Calculated properties

According to MS-PBEl, In₂CuAuTe₄ (space group No. 42) has a volume of 32 Å³/atom.
At the AM05 level, scheelite rubidium perrhenate shows a volume of 20 Å³/atom.
At the DFT-r2SCAN level, BiPtSe (space group No. 198) shows a volume of 23 Å³/atom.
At the DFT-PBEsol level, NiRhNb (space group No. 38) shows a volume of 14 Å³/atom.
According to DFT-HSE06, CuPtIr₄ (space group No. 38) has a volume of 14 Å³/atom.
According to DFT-r2SCAN, V2AlFe5 (space group C222) (remark: doubtful) has a volume of 12 Å³/atom.
At the DFT-r2SCAN level, GaNa₂KH₆ (space group No. 225) shows a volume of 14 Å³/atom.
According to DFT-HSE06, Mg₂Pb₂As₂O₈ClF (space group No. 5) has a volume of 15 Å³/atom.
At the PET-MAD-S 1.6 (machine-learned potential) level, CuAu₃Hf₂ (space group No. 99) shows a volume of 18 Å³/atom.
According to DFT-HSE06, IrRuRh3Pt2 (space group Cm) has a volume of 14 Å³/atom.
At the DFT-r2SCAN level, ordered Al₀.₆₂₅Ga₀.₃₇₅P₀.₅As₀.₅ (space group No. 1) shows a volume of 17 Å³/atom.
According to DFT-r2SCAN, Al₈Mn₄ScHf (space group No. 123) (remark: doubtful) has a volume of 15 Å³/atom.
According to r2SCAN+rVV10, Mo₆V (space group No. 166) has a volume of 15 Å³/atom.
According to DFT (LDA), ordered Cs₀.₅K₀.₅InO (space group No. 1) has a volume of 24 Å³/atom.
At the DFT-PBEsol level, Cr₂CaO₆ (space group No. 12) shows a volume of 14 Å³/atom.
At the PET-OMat-S (machine-learned potential) level, CuPt₂ (space group No. 63) shows a volume of 14 Å³/atom.
According to SevenNet-0 (machine-learned potential), CrV (space group No. 227) has a volume of 12 Å³/atom.
At the PET-OMat-S (machine-learned potential) level, PtRb₄As₂ (space group No. 166) shows a volume of 41 Å³/atom.
At the PET-OMat-S (machine-learned potential) level, FeMn₂V₃ (space group No. 123) shows a volume of 12 Å³/atom.
According to DFT-PBEsol, B1 chromium nitride (remark: not the ground state) has a volume of 8 Å³/atom. As measured, CrN (Fm-3m) has a volume of 8.92 Å³/atom (diffraction).
According to DFT-r2SCAN, Nb₃GeC (space group No. 63) has a volume of 15 Å³/atom.
At the DFT-PBEsol level, PdZr₂Si₂ (space group No. 71) shows a volume of 17 Å³/atom.
According to DFT-PBEsol, TaNbMo2 (space group P4/mmm) has a volume of 16 Å³/atom.
According to DFT-r2SCAN, Ca₃PBrCl₂ (space group No. 123) has a volume of 27 Å³/atom.
According to DFT-r2SCAN, PtTa₅ (space group No. 12) has a volume of 17 Å³/atom.
At the MACE-MPA-0 (machine-learned potential) level, cesium strontium bromide (space group No. 161) (remark: doubtful) shows a volume of 42 Å³/atom.
At the DFT-HSE06 level, Ga₃CuIr₄ (space group No. 69) shows a volume of 14 Å³/atom.
At the DFT-PBEsol level, Mg2FeGa3 (space group P63/mmc) shows a volume of 16 Å³/atom.
According to DFT-PBEsol, Na3CaYS4 (space group P-43m) has a volume of 27 Å³/atom.
At the DFT-r2SCAN level, ZrHf4Co (space group P4/mmm) shows a volume of 20 Å³/atom.
At the MACE-MPA-0 (machine-learned potential) level, RuCo2Ni3Al6 (space group Pmm2) shows a volume of 12 Å³/atom.
According to DFT-PBEsol, ZrCaSiGeO₇ (space group No. 1) has a volume of 13 Å³/atom.